Relaxed structures from a DFT study of As on F's site in YOF (R-3m)

They can include metastable forms and reference structures, such as a clean host or a free molecule. Learned potentials proposed many of the starting structures, and made any amorphous part.

A periodic cell (AsF43O44Y44, charge +4), relaxed in r2SCAN:
132
Lattice="-1.8981 -1.0959 12.5995 -11.3886 2.1917 -6.2998 3.7962 -10.9587 -6.2998" pbc="T T T"
O -7.587 -8.76 -10.32
O -5.693 -7.675 -8.573
O -7.587 -4.413 -8.551
Y -7.598 -8.767 -8.117
Y -3.779 -8.746 -8.043
Y -5.667 -5.473 -8.036
F -1.922 -9.842 -6.954
F -3.795 -6.583 -6.975
F -9.497 -3.223 -7.021
F -7.593 -6.677 -6.921
F 0.031 -8.781 -5.627
F -9.532 -5.46 -5.583
F -1.875 -5.513 -5.633
F -7.602 -2.108 -5.647
F -9.495 1.098 -5.611
F -3.798 -8.732 -5.546
F -5.651 -5.501 -5.54
Y -7.599 -6.17 -4.713
Y -1.796 -9.882 -4.573
Y 1.903 -9.865 -4.569
Y 0.034 -6.608 -4.579
Y -3.685 -6.529 -4.637
Y -9.552 -3.184 -4.592
Y -5.666 -3.19 -4.559
Y -7.613 0.015 -4.541
O -8.969 -7.959 -4.321
O -6.219 -7.97 -4.344
O -1.874 -7.663 -4.03
O 1.917 -7.674 -4.015
O -3.781 -4.397 -4.016
O -7.61 -4.169 -4.028
O -9.523 -1.064 -4.01
O -5.728 -1.057 -3.971
As -7.582 -8.749 -3.437
O -5.612 -9.89 -2.389
O -3.936 -6.67 -2.428
O -7.583 -6.478 -2.391
O -1.872 -9.854 -2.294
O 1.903 -9.856 -2.304
O 0.002 -6.583 -2.3
O -9.518 -3.265 -2.307
O -5.687 -3.272 -2.279
O -1.89 -3.315 -2.291
O -11.41 0.005 -2.307
O -3.82 0.024 -2.265
O -7.636 0.021 -2.249
Y -1.903 -7.681 -1.776
Y 1.886 -7.668 -1.767
Y -0.013 -4.387 -1.765
Y -9.524 -1.088 -1.751
Y -3.818 -4.387 -1.743
Y -7.6 -4.313 -1.722
Y -5.715 -1.079 -1.689
Y -1.952 -1.128 -1.715
Y -9.5 -7.654 -1.578
Y -5.673 -7.661 -1.565
F -1.971 -5.533 -0.758
F -3.808 -8.754 -0.682
F 0.004 -8.758 -0.691
F -9.479 -5.495 -0.685
F -5.686 -5.507 -0.688
F -7.631 -2.172 -0.652
F -3.78 -2.219 -0.703
F 0.024 -2.177 -0.696
F -7.583 -8.761 -0.574
F -9.6 1.135 -0.612
F -0.049 -4.37 0.641
F -9.478 -7.663 0.693
F -5.684 -7.665 0.696
F -1.911 -7.672 0.666
F -7.563 -4.401 0.681
F -3.804 -4.39 0.672
F -5.639 -1.136 0.667
F -1.897 -1.091 0.668
F 0.002 -10.896 0.757
F -9.534 -1.137 0.765
Y -9.152 0.888 1.601
Y -0.124 -8.682 1.651
Y -1.929 -5.46 1.709
Y -11.372 -2.349 1.667
Y -3.785 -2.2 1.739
Y -0.037 -2.188 1.726
Y -7.577 -8.759 1.788
Y -3.809 -8.761 1.752
Y -9.459 -5.503 1.765
Y -5.67 -5.475 1.762
Y -7.523 -2.292 1.762
O -11.387 0.605 1.998
O -5.694 -9.854 2.305
O -1.915 -9.829 2.29
O -7.567 -6.576 2.314
O -3.791 -6.58 2.291
O -0.034 -6.557 2.26
O -9.481 -3.334 2.307
O -5.654 -3.308 2.328
O -1.908 -3.292 2.289
O -7.418 -0.113 2.287
O -3.764 -0.01 2.301
O 0.153 -8.837 3.866
O -11.386 -2.039 3.881
O -3.784 -8.769 4.021
O -5.669 -5.481 4.036
O -1.885 -5.483 3.994
O -7.576 -2.224 4.046
O -3.763 -2.177 4.048
Y 0.016 -6.578 4.517
Y -1.889 -3.31 4.54
Y -1.886 -9.866 4.554
Y -3.767 -6.575 4.552
Y -9.471 -3.287 4.574
Y -5.663 -3.297 4.606
Y -7.535 -0.032 4.585
Y -3.781 0.012 4.552
Y -11.389 -0.021 4.718
F 0.036 -10.934 5.611
F -1.807 -7.708 5.563
F -7.615 -4.427 5.645
F -0.006 -4.385 5.615
F -9.513 -1.052 5.601
F -5.656 -1.067 5.649
F -3.756 -4.377 5.657
F -1.801 -1.034 5.691
F 0.031 -6.587 6.971
F -5.74 -3.285 6.971
F -7.615 0.005 6.981
F -1.844 -3.308 7.069
Y -2.233 -1.282 7.906
Y -3.817 -4.448 8.038
Y -5.793 -1.072 8.052
O -1.878 -5.523 8.57
O -3.971 -2.279 8.589
O -1.968 -1.128 10.222

A periodic cell (AsF43O44Y44, charge +4), relaxed in r2SCAN:
132
Lattice="-1.8981 -1.0959 12.5995 -11.3886 2.1917 -6.2998 3.7962 -10.9587 -6.2998" pbc="T T T"
O -7.585 -8.755 -10.319
O -5.69 -7.657 -8.574
O -7.588 -4.404 -8.55
Y -7.6 -8.746 -8.125
Y -3.766 -8.733 -8.075
Y -5.678 -5.47 -8.006
F -3.793 -6.573 -6.961
F -9.507 -3.202 -7.039
F -1.925 -9.853 -6.947
F -7.621 -6.692 -6.903
F -9.528 -5.381 -5.655
F -7.607 -2.082 -5.664
F 0.028 -8.779 -5.615
F -3.764 -8.725 -5.587
F -1.885 -5.485 -5.602
F -9.521 1.08 -5.56
F -5.701 -5.551 -5.49
Y -7.724 -6.288 -4.651
Y -1.786 -9.87 -4.563
Y 1.917 -9.851 -4.59
O -6.276 -8.083 -4.566
Y 0.031 -6.594 -4.58
Y -3.688 -6.501 -4.628
Y -9.555 -3.213 -4.594
Y -5.687 -3.23 -4.554
Y -7.6 0.015 -4.53
O -1.883 -7.66 -4.017
O 1.92 -7.663 -4.026
O -3.773 -4.378 -4.013
O -7.633 -4.234 -4.022
O -9.521 -1.076 -4.014
O -5.732 -1.079 -3.973
As -7.236 -8.954 -3.349
O -5.749 -9.662 -2.526
O -3.928 -6.631 -2.395
O -1.879 -9.856 -2.281
O 1.904 -9.846 -2.319
O -0.006 -6.589 -2.3
O -7.45 -6.514 -2.35
O -9.518 -3.272 -2.301
O -5.685 -3.281 -2.287
O -1.895 -3.293 -2.285
O -11.413 0.01 -2.288
O -7.625 0.021 -2.261
O -3.832 0.013 -2.254
Y -1.892 -7.68 -1.755
Y 1.887 -7.666 -1.764
Y -0.031 -4.414 -1.754
Y -9.521 -1.114 -1.783
Y 0.03 -10.931 -1.728
Y -9.479 -7.667 -1.738
Y -3.8 -4.35 -1.734
Y -7.599 -4.309 -1.724
Y -5.717 -1.083 -1.69
Y -1.976 -1.114 -1.691
Y -5.636 -7.492 -1.402
F -1.962 -5.524 -0.753
F -3.878 -8.804 -0.698
F 0.008 -8.762 -0.684
F -9.428 -5.505 -0.721
F -7.6 -2.187 -0.671
F -3.8 -2.211 -0.673
F -9.559 1.117 -0.721
F -7.511 -8.787 -0.604
F -5.664 -5.415 -0.604
F -0.03 -2.238 -0.63
F -0.069 -10.973 0.681
F -9.446 -7.668 0.658
F -1.936 -7.69 0.653
F -7.567 -4.384 0.714
F -3.777 -4.379 0.707
F -0.057 -4.397 0.667
F -9.475 -1.192 0.685
F -5.67 -1.128 0.7
F -1.903 -1.096 0.696
F -5.666 -7.616 0.786
Y -9.098 0.833 1.396
Y -0.042 -8.74 1.707
Y -9.461 -5.5 1.747
Y -1.913 -5.477 1.739
Y -11.389 -2.299 1.689
Y -3.766 -8.765 1.776
Y -7.588 -8.736 1.788
Y -5.658 -5.452 1.83
Y -7.523 -2.301 1.776
Y -3.774 -2.194 1.77
Y -0.054 -2.205 1.771
O -11.301 0.453 2.028
O 1.943 -9.875 2.177
O -1.891 -9.854 2.311
O -5.686 -9.843 2.288
O -7.57 -6.557 2.334
O -3.779 -6.575 2.327
O -0.02 -6.582 2.282
O -9.497 -3.31 2.318
O -1.912 -3.299 2.328
O -7.458 -0.091 2.322
O -3.764 0.001 2.304
O -5.647 -3.289 2.369
O -11.416 -2.067 3.931
O -3.774 -8.764 4.026
O 0.062 -8.796 3.98
O -1.879 -5.477 4.023
O -5.671 -5.47 4.076
O -7.583 -2.218 4.055
O -3.744 -2.156 4.091
Y 0.009 -6.59 4.549
Y -1.878 -9.863 4.579
Y -3.76 -6.569 4.583
Y -9.482 -3.297 4.573
Y -5.656 -3.286 4.64
Y -1.883 -3.304 4.588
Y -7.505 -0.043 4.596
Y -11.534 -0.116 4.833
F -9.507 -0.928 5.54
F 0.044 -10.956 5.597
F -1.86 -7.683 5.615
F -0.013 -4.362 5.644
F -5.717 -1.076 5.616
F -7.611 -4.424 5.664
F -3.747 -4.368 5.674
F -1.718 -0.95 5.774
F 0.041 -6.573 6.975
F -5.718 -3.274 7.001
F -7.602 -0.002 6.992
F -1.858 -3.231 7.105
Y -3.8 -4.39 8.049
Y -2.181 -1.127 8.005
Y -5.779 -1.083 8.064
O -1.876 -5.504 8.575
O -3.916 -2.211 8.618
O -1.933 -1.193 10.311

A periodic cell (AsF21O22Y22, charge +5, atomic moments summing to 0.9 μB), relaxed in r2SCAN with forces of up to 0.35 eV/Å left:
66
Lattice="7.5924 -6.5752 0 -7.5924 -2.1917 6.2998 -1.8981 -7.6711 -6.2998" pbc="T T T"
F 0.097 -8.9 -5.677
Y -1.85 -9.822 -4.58
Y 3.804 -13.142 -4.535
Y 1.889 -9.892 -4.531
O 0.003 -10.994 -4.023
O 3.788 -10.954 -4.006
O -1.874 -7.661 -4.046
O 1.818 -7.719 -3.965
O -0.111 -13.225 -2.377
O 1.857 -9.875 -2.279
O -1.863 -9.823 -2.342
O 5.65 -9.803 -2.281
O -3.805 -6.591 -2.297
O 0.001 -6.535 -2.279
O -5.643 -9.777 -2.224
Y -0.019 -10.98 -1.805
Y 3.73 -10.966 -1.771
Y -5.698 -7.614 -1.752
Y -1.878 -7.628 -1.819
Y 0.005 -4.359 -1.772
Y -3.732 -10.77 -1.696
Y 1.842 -7.693 -1.714
Y 5.587 -7.74 -1.594
Y -1.739 -14.165 -1.336
F 0.048 -1.99 -0.894
F -1.945 -5.464 -0.757
F 1.852 -12.1 -0.718
F -2.017 -12.03 -0.696
F -7.671 -8.893 -0.659
F -0.056 -8.791 -0.718
F 1.892 -5.504 -0.652
F -3.592 -8.695 -0.568
F 3.736 -8.721 -0.631
F 0.001 -11.097 0.626
F -3.904 -4.321 0.641
F -3.856 -10.956 0.705
F -5.722 -7.72 0.679
F 5.708 -7.731 0.69
F 3.765 -4.351 0.662
F -0.02 -4.333 0.666
F -1.864 -14.175 0.838
F 1.826 -7.648 0.8
O -0.876 -7.082 1.409
Y -2.021 -5.117 1.427
Y 0.229 -9.081 1.463
Y -4.003 -8.903 1.695
Y -5.676 -5.575 1.725
Y 1.976 -5.423 1.669
Y -1.936 -12.033 1.794
Y -7.594 -8.763 1.779
Y 3.791 -8.681 1.788
O -1.881 -9.681 2.179
O -3.593 -6.675 2.151
O -7.588 -6.536 2.309
O 3.789 -6.517 2.271
O 1.957 -9.95 2.38
O -1.92 -3.215 2.364
As -1.685 -7.545 2.888
O -0.229 -8.319 3.685
O -1.617 -5.904 3.683
O -3.836 -8.799 4.014
O -5.606 -5.578 3.99
Y -5.497 -3.394 4.611
Y -3.87 -6.667 4.674
F -3.572 -4.478 5.374
F -1.869 -7.665 5.708

A periodic cell (AsF43O44Y44, charge +6), relaxed in r2SCAN:
132
Lattice="-1.8981 -1.0959 12.5995 -11.3886 2.1917 -6.2998 3.7962 -10.9587 -6.2998" pbc="T T T"
O -7.579 -8.759 -10.32
O -5.679 -7.665 -8.547
O -7.57 -4.377 -8.545
Y -7.589 -8.762 -8.12
Y -3.766 -8.738 -8.039
Y -5.646 -5.465 -8.029
F -7.597 -6.622 -7.016
F -3.77 -6.581 -6.965
F -9.491 -3.21 -7.021
F -1.913 -9.841 -6.933
F 0.097 -8.823 -5.653
F -3.771 -8.739 -5.567
F -5.631 -5.484 -5.567
F -1.872 -5.504 -5.6
F -9.521 -5.417 -5.614
F -7.595 -2.09 -5.634
F -9.489 1.036 -5.548
Y -7.593 -6.203 -4.853
O -6.258 -7.986 -4.57
Y 0.045 -6.605 -4.59
Y -3.682 -6.539 -4.635
Y -9.543 -3.195 -4.584
Y -1.814 -9.883 -4.549
Y 1.9 -9.873 -4.541
O -8.948 -7.964 -4.546
Y -5.65 -3.205 -4.534
Y -7.59 0.013 -4.5
O -1.859 -7.68 -4.031
O 1.916 -7.656 -4.002
O -3.785 -4.413 -3.998
O -9.52 -1.075 -4
O -7.595 -4.274 -3.937
O -5.708 -1.072 -3.947
As -7.59 -8.748 -3.564
O -6.211 -9.556 -2.575
O -8.956 -9.548 -2.564
O -7.577 -7.156 -2.567
O -3.927 -6.692 -2.389
O -1.836 -9.862 -2.262
O 1.912 -9.85 -2.313
O -0.006 -6.574 -2.302
O -1.924 -3.355 -2.258
O -9.53 -3.249 -2.302
O -5.675 -3.25 -2.251
O -11.431 0.005 -2.319
O -7.624 0.023 -2.251
O -3.836 0.014 -2.222
Y -1.87 -7.683 -1.772
Y 1.888 -7.655 -1.773
Y -0.004 -4.408 -1.761
Y -9.55 -1.071 -1.765
Y -3.833 -4.431 -1.737
Y -7.603 -4.152 -1.671
Y -5.734 -1.054 -1.668
Y -2.092 -1.222 -1.635
Y -9.536 -7.619 -1.453
Y -5.629 -7.65 -1.442
F -3.942 -8.934 -0.764
F -9.27 -5.513 -0.777
F -5.905 -5.538 -0.803
F -0.06 -1.974 -0.781
F 0.037 -8.752 -0.684
F -1.959 -5.554 -0.727
F -3.829 -2.229 -0.655
F -7.635 -2.146 -0.656
F -9.555 1.11 -0.707
F -7.574 -8.758 -0.466
F -1.958 -7.753 0.626
F -3.886 -4.449 0.627
F -0.029 -4.298 0.605
F -0.028 -10.914 0.726
F -7.564 -4.338 0.725
F -9.511 -1.148 0.74
F -5.719 -1.105 0.729
F -1.938 -1.116 0.719
F -9.525 -7.622 0.753
F -5.621 -7.629 0.759
Y -9.187 0.914 1.468
Y -0.096 -8.704 1.654
Y -1.939 -5.477 1.695
Y -11.364 -2.333 1.669
Y -0.055 -2.196 1.749
O -11.391 0.673 1.731
Y -7.569 -8.753 1.83
Y -3.779 -8.779 1.788
Y -9.446 -5.473 1.801
Y -5.67 -5.465 1.806
Y -7.535 -2.257 1.817
Y -3.81 -2.208 1.775
O -0.035 -6.567 2.231
O -5.679 -9.85 2.31
O -1.87 -9.845 2.329
O -7.564 -6.568 2.32
O -3.77 -6.586 2.316
O -9.485 -3.295 2.344
O -1.937 -3.325 2.275
O -3.779 -0.011 2.307
O -5.666 -3.301 2.36
O -7.531 -0.033 2.424
O 0.165 -8.829 3.91
O -11.394 -2.022 3.922
O -3.758 -8.78 4.031
O -5.654 -5.491 4.046
O -1.872 -5.5 3.992
O -7.547 -2.242 4.083
O -3.765 -2.192 4.054
Y 0.004 -6.565 4.513
Y -1.897 -3.335 4.529
Y -3.747 0.006 4.546
Y -1.882 -9.856 4.575
Y -3.752 -6.582 4.572
Y -9.466 -3.293 4.595
Y -5.637 -3.331 4.636
Y -7.375 -0.116 4.668
Y -11.381 -0.067 4.85
F 0.177 -11.113 5.523
F -9.421 -0.879 5.53
F -1.803 -7.704 5.59
F -0.009 -4.379 5.62
F -1.838 -1.055 5.597
F -7.578 -4.405 5.685
F -3.754 -4.396 5.669
F -5.624 -1.108 5.669
F 0.111 -6.599 6.936
F -1.87 -3.327 7.044
F -7.546 -0.023 7.04
F -5.661 -3.264 7.058
Y -2.197 -1.261 7.766
Y -3.803 -4.444 8.064
Y -5.752 -1.087 8.11
O -1.858 -5.517 8.573
O -3.837 -2.224 8.729

A periodic cell (AsF43O44Y44, charge +5, atomic moments summing to 0.8 μB), relaxed in r2SCAN:
132
Lattice="-1.8981 -1.0959 12.5995 -11.3886 2.1917 -6.2998 3.7962 -10.9587 -6.2998" pbc="T T T"
O -7.582 -8.759 -10.338
O -5.685 -7.67 -8.584
O -7.574 -4.387 -8.587
Y -7.587 -8.759 -8.135
Y -3.788 -8.748 -8.049
Y -5.655 -5.477 -8.05
F -7.623 -6.605 -7.032
F -3.779 -6.586 -6.963
F -9.479 -3.248 -7.016
F -1.966 -9.845 -6.924
F -9.57 -5.404 -5.669
F -7.591 -2.071 -5.666
F 0.008 -8.799 -5.608
F -1.87 -5.499 -5.61
F -9.493 1.085 -5.641
F -3.876 -8.726 -5.491
F -5.666 -5.599 -5.491
O -6.614 -8.2 -4.888
Y -7.717 -6.211 -4.866
Y 1.891 -9.868 -4.569
Y 0.047 -6.596 -4.601
Y -3.638 -6.509 -4.634
Y -9.559 -3.196 -4.595
Y -5.656 -3.221 -4.552
Y -1.831 -9.887 -4.545
Y -7.599 0.021 -4.541
O -9.272 -7.755 -4.096
O -1.861 -7.675 -4.024
O 1.922 -7.661 -4.039
O -3.771 -4.39 -4.016
O -7.621 -4.273 -3.985
O -9.521 -1.067 -4.033
O -5.714 -1.085 -3.966
As -7.392 -8.626 -3.395
O -5.905 -9.377 -2.62
O -7.267 -6.965 -2.627
O -3.877 -6.646 -2.381
O -1.85 -9.873 -2.277
O 1.909 -9.855 -2.324
O 0.006 -6.59 -2.314
O -9.514 -3.252 -2.305
O -5.671 -3.271 -2.282
O -1.892 -3.321 -2.287
O -11.423 0.011 -2.326
O -7.623 0.016 -2.279
O -3.825 0.008 -2.241
Y -1.846 -7.689 -1.762
Y 1.89 -7.658 -1.806
Y -0.005 -4.418 -1.752
Y -9.534 -1.084 -1.792
Y -3.786 -4.368 -1.742
Y -7.592 -4.198 -1.706
Y -5.713 -1.069 -1.692
Y -1.977 -1.15 -1.683
Y -9.615 -7.726 -1.612
Y -5.501 -7.568 -1.328
F -9.245 -5.587 -0.884
F -3.841 -8.886 -0.692
F 0.023 -8.779 -0.684
F -5.817 -5.474 -0.702
F -1.945 -5.546 -0.74
F -7.594 -2.182 -0.693
F -3.801 -2.221 -0.667
F -0.015 -2.206 -0.69
F -9.563 1.083 -0.713
F -7.54 -8.722 -0.622
F -3.837 -4.44 0.648
F -0.036 -4.394 0.65
F 0.006 -10.96 0.743
F -1.923 -7.727 0.658
F -9.493 -7.646 0.671
F -7.586 -4.355 0.706
F -9.461 -1.211 0.65
F -5.701 -1.114 0.722
F -1.904 -1.099 0.687
F -5.632 -7.646 0.831
Y -9.261 0.797 1.463
Y -0.068 -8.753 1.703
Y -1.913 -5.487 1.713
Y -11.379 -2.266 1.702
Y -0.044 -2.195 1.719
Y -7.587 -8.765 1.768
Y -3.764 -8.788 1.807
Y -9.447 -5.479 1.757
Y -5.658 -5.458 1.816
Y -7.522 -2.281 1.801
Y -3.779 -2.199 1.762
O -11.365 0.201 2.204
O -5.687 -9.857 2.3
O -1.886 -9.866 2.323
O -7.566 -6.571 2.304
O -3.766 -6.586 2.319
O -0.008 -6.594 2.267
O -9.478 -3.281 2.328
O -1.915 -3.318 2.282
O -3.779 -0.016 2.309
O -5.64 -3.299 2.357
O -7.553 -0.073 2.391
O -3.782 -8.782 4.037
O 0.054 -8.817 3.97
O -5.66 -5.492 4.047
O -1.865 -5.492 4
O -11.405 -2.131 3.969
O -7.537 -2.254 4.087
O -3.73 -2.174 4.082
Y 0.01 -6.574 4.533
Y -1.909 -9.87 4.598
Y -3.749 -6.58 4.569
Y -9.478 -3.301 4.576
Y -5.626 -3.321 4.635
Y -1.875 -3.322 4.557
Y -7.413 -0.109 4.644
Y -3.738 0.007 4.577
Y -11.502 -0.088 4.67
F -9.473 -0.827 5.423
F -0.001 -10.965 5.624
F -1.84 -7.691 5.613
F -3.757 -4.411 5.647
F -0.012 -4.359 5.622
F -5.643 -1.089 5.649
F -7.599 -4.477 5.687
F -1.689 -0.946 5.781
F 0.13 -6.587 6.922
F -5.701 -3.282 7.004
F -1.901 -3.274 7.027
F -7.581 -0.04 7.012
Y -3.789 -4.414 8.036
Y -2.112 -1.225 8.004
Y -5.745 -1.1 8.082
O -1.857 -5.508 8.558
O -3.88 -2.243 8.634
O -1.954 -1.127 10.332

A periodic cell (AsF21O22Y22, charge +6), relaxed in HSE06 with forces of up to 0.11 eV/Å left:
66
Lattice="7.5924 -6.5752 0 -7.5924 -2.1917 6.2998 -1.8981 -7.6711 -6.2998" pbc="T T T"
F 0.118 -8.869 -5.585
Y 3.783 -13.146 -4.46
Y -1.82 -9.833 -4.51
Y 1.872 -9.904 -4.449
O -0.008 -11.026 -3.955
O 3.796 -10.957 -3.968
O -1.9 -7.664 -3.99
O 1.848 -7.699 -3.868
O -0.171 -13.278 -2.364
O 5.7 -9.697 -2.37
O -1.856 -9.819 -2.285
O -3.838 -6.552 -2.251
O -0.034 -6.531 -2.281
O 1.829 -9.906 -2.228
O -5.656 -9.817 -2.236
Y -0.054 -11.029 -1.754
Y 3.749 -10.936 -1.757
Y -5.737 -7.623 -1.763
Y -1.919 -7.62 -1.789
Y 0.033 -4.355 -1.818
Y -3.726 -10.788 -1.708
Y 1.727 -7.75 -1.682
Y -1.862 -14.266 -1.433
Y 5.704 -7.734 -1.44
F 0.118 -2.025 -0.852
F -5.472 -12.126 -0.8
F -2.074 -12.12 -0.753
F 3.732 -8.542 -0.772
F -1.909 -5.387 -0.795
F 1.813 -12.098 -0.668
F -7.797 -8.996 -0.745
F -3.747 -8.721 -0.715
F -0.065 -8.731 -0.694
F 2.042 -5.648 -0.714
F 0.07 -4.32 0.607
F -3.802 -10.978 0.744
F -0.07 -11.017 0.704
F -5.817 -7.727 0.651
F -3.851 -4.261 0.659
F -1.853 -14.199 0.79
F 5.719 -7.803 0.771
F 1.9 -7.691 0.793
F 3.73 -4.347 0.783
Y -1.903 -5.133 1.396
Y 0.249 -8.957 1.502
Y -4.11 -8.916 1.472
Y -1.934 -12.116 1.741
O -1.937 -9.162 1.717
O -0.607 -6.891 1.706
Y -5.714 -5.521 1.703
Y 1.922 -5.472 1.723
Y -7.629 -8.786 1.79
Y 3.806 -8.716 1.832
O -3.296 -6.849 1.751
O -7.578 -6.547 2.293
O 3.775 -6.546 2.309
O 1.925 -9.949 2.425
O -1.87 -3.265 2.404
As -1.924 -7.645 2.738
O -3.272 -8.465 3.727
O -0.563 -8.454 3.707
O -1.898 -6.101 3.739
O -5.509 -5.638 3.942
Y -5.453 -3.437 4.635
Y -3.813 -6.606 4.876
F -1.897 -7.702 5.866

A periodic cell (AsF21O22Y22, charge +5, net moment 1 μB), relaxed in HSE06 with forces of up to 0.17 eV/Å left:
66
Lattice="7.5924 -6.5752 0 -7.5924 -2.1917 6.2998 -1.8981 -7.6711 -6.2998" pbc="T T T"
F 0.1 -8.904 -5.676
Y -1.851 -9.823 -4.573
Y 3.808 -13.142 -4.535
Y 1.892 -9.888 -4.523
O 0.008 -10.992 -4.019
O 3.788 -10.956 -4.001
O -1.871 -7.663 -4.046
O 1.819 -7.716 -3.962
O -0.112 -13.222 -2.382
O 1.859 -9.878 -2.285
O -1.863 -9.822 -2.349
O 5.645 -9.799 -2.288
O -3.804 -6.592 -2.31
O -0.002 -6.536 -2.288
O -5.641 -9.773 -2.228
Y -0.017 -10.972 -1.813
Y 3.729 -10.97 -1.778
Y -5.693 -7.608 -1.762
Y -1.878 -7.629 -1.833
Y 0.001 -4.364 -1.781
Y -3.729 -10.754 -1.7
Y 1.837 -7.696 -1.725
Y 5.571 -7.746 -1.596
Y -1.728 -14.157 -1.331
F 0.048 -1.98 -0.911
F -1.949 -5.471 -0.756
F 1.85 -12.102 -0.721
F -2.019 -12.031 -0.705
F -7.676 -8.898 -0.671
F -0.059 -8.787 -0.718
F 1.889 -5.507 -0.652
F -3.582 -8.687 -0.566
F 3.73 -8.725 -0.63
F -0.005 -11.086 0.635
F -3.853 -10.95 0.714
F -5.72 -7.718 0.687
F 5.706 -7.732 0.692
F -3.904 -4.328 0.654
F -0.025 -4.34 0.678
F 3.772 -4.35 0.661
F -1.86 -14.174 0.835
F 1.819 -7.644 0.818
O -0.893 -7.09 1.417
Y -2.025 -5.129 1.425
Y 0.22 -9.075 1.462
Y -3.999 -8.903 1.704
Y -5.684 -5.571 1.736
Y 1.998 -5.413 1.674
Y -1.938 -12.039 1.801
Y -7.592 -8.762 1.786
Y 3.791 -8.679 1.797
O -1.881 -9.664 2.198
O -3.587 -6.682 2.17
O -7.59 -6.535 2.315
O 3.797 -6.518 2.278
O 1.944 -9.942 2.389
O -1.926 -3.229 2.368
As -1.679 -7.54 2.882
O -0.242 -8.294 3.677
O -1.603 -5.922 3.675
O -3.845 -8.807 4.015
O -5.605 -5.586 3.987
Y -5.479 -3.408 4.609
Y -3.88 -6.682 4.67
F -3.556 -4.489 5.356
F -1.862 -7.664 5.696

A periodic cell (AsF21O22Y22, charge +4), relaxed in HSE06 with forces of up to 0.10 eV/Å left:
66
Lattice="7.5924 -6.5752 0 -7.5924 -2.1917 6.2998 -1.8981 -7.6711 -6.2998" pbc="T T T"
F -0.032 -8.787 -5.669
Y -1.842 -9.804 -4.578
Y 3.78 -13.146 -4.512
Y 1.858 -9.917 -4.544
O 0.009 -10.979 -4.015
O 3.78 -10.972 -4.005
O 1.748 -7.77 -4.013
O -1.919 -7.65 -4.008
O -0.176 -13.242 -2.439
O 5.676 -9.727 -2.403
O -1.881 -9.852 -2.332
O 1.858 -9.88 -2.261
O -5.674 -9.824 -2.262
O -3.828 -6.562 -2.273
O -0.012 -6.562 -2.314
Y -0.052 -10.986 -1.794
Y -3.769 -10.924 -1.772
Y 3.757 -10.939 -1.769
Y -1.912 -7.656 -1.816
Y 1.848 -7.686 -1.758
Y -5.74 -7.648 -1.772
Y 0.032 -4.39 -1.815
Y 5.695 -7.699 -1.584
F 0.029 -2.259 -0.75
F -5.664 -12.089 -0.684
F -1.895 -12.069 -0.681
F 1.758 -12.107 -0.718
F -7.609 -8.731 -0.668
F -1.87 -5.465 -0.719
F 1.903 -5.473 -0.7
F 3.8 -8.768 -0.635
F -3.686 -8.719 -0.628
F -0.106 -8.727 -0.63
F -1.912 -14.23 0.702
F -3.765 -10.993 0.726
F -5.692 -7.662 0.736
F 1.883 -7.621 0.74
F 5.73 -7.642 0.656
F -3.84 -4.482 0.653
F 0.038 -4.406 0.734
F 3.762 -4.392 0.689
F -0.032 -10.99 0.768
Y -1.908 -5.11 1.546
Y -4.114 -8.979 1.582
Y 0.314 -8.957 1.589
Y -1.931 -12.161 1.7
Y -7.653 -8.787 1.735
Y -5.741 -5.517 1.669
Y 1.956 -5.427 1.671
Y 3.829 -8.676 1.759
O -0.563 -6.899 1.946
O -1.901 -9.274 2.015
O -3.289 -6.889 1.991
O 2.053 -9.957 2.274
O -7.616 -6.579 2.27
O 3.784 -6.532 2.294
O -1.892 -3.122 2.26
As -1.905 -7.671 2.862
O -3.859 -8.823 3.919
O 0.08 -8.809 3.917
O -5.554 -5.596 3.874
O -1.887 -5.405 3.884
Y -5.626 -3.321 4.551
Y -3.791 -6.58 4.709
Y 0.001 -6.589 4.719
F -1.907 -7.643 5.725

A periodic cell (AsF21O22Y22, charge +3, net moment 1 μB), relaxed in HSE06 with forces of up to 0.21 eV/Å left:
66
Lattice="7.5924 -6.5752 0 -7.5924 -2.1917 6.2998 -1.8981 -7.6711 -6.2998" pbc="T T T"
F 0.005 -8.773 -5.649
Y 3.743 -13.136 -4.596
Y 1.875 -9.883 -4.587
Y -1.881 -9.814 -4.616
O -0.013 -10.979 -4.071
O -1.928 -7.643 -4.089
O 3.755 -10.96 -4.011
O 1.848 -7.7 -4.013
O -0.08 -13.141 -2.35
O -1.884 -9.846 -2.382
O -3.843 -6.602 -2.355
O 1.838 -9.864 -2.289
O -5.667 -9.8 -2.25
O -0.021 -6.576 -2.348
O 5.659 -9.96 -2.232
Y -1.927 -7.652 -1.885
Y -0.032 -10.951 -1.836
Y 3.715 -11.011 -1.759
Y 1.859 -7.666 -1.778
Y -5.738 -7.628 -1.777
Y 0.037 -4.422 -1.772
Y -3.768 -10.872 -1.723
Y 5.579 -7.839 -1.651
Y -1.867 -14.049 -1.529
F -7.728 -8.806 -0.766
F 0.014 -2.065 -0.83
F -5.697 -12.053 -0.73
F 1.901 -12.111 -0.719
F 3.739 -8.766 -0.702
F -0.167 -8.713 -0.659
F 1.862 -5.529 -0.68
F -1.896 -11.968 -0.644
F -1.938 -5.74 -0.553
F -3.536 -8.67 -0.543
F 0.087 -11.071 0.603
F -5.729 -7.763 0.633
F 5.654 -7.674 0.642
F 3.765 -4.389 0.628
F -3.816 -4.314 0.638
F -0.074 -4.313 0.64
F -1.895 -14.181 0.707
F -3.846 -10.957 0.683
F 1.867 -7.732 0.691
Y 0.3 -9.113 1.456
Y -3.93 -8.872 1.713
Y -7.616 -8.774 1.71
Y -5.654 -5.598 1.722
Y 1.888 -5.446 1.671
Y -2.005 -5.175 1.654
Y -1.928 -12.111 1.789
Y 3.811 -8.688 1.755
O -3.741 -6.593 2.168
O -0.191 -6.603 2.181
O 2.002 -9.96 2.335
O -1.865 -9.935 2.275
O -7.584 -6.577 2.287
O 3.73 -6.537 2.26
O -1.923 -3.151 2.286
As -1.464 -7.749 2.837
O -0.138 -8.626 3.739
O -3.821 -8.813 3.981
O -5.638 -5.549 3.993
O -1.864 -5.355 3.977
Y -3.748 -6.59 4.539
Y -5.588 -3.352 4.582
F -1.849 -7.654 5.645
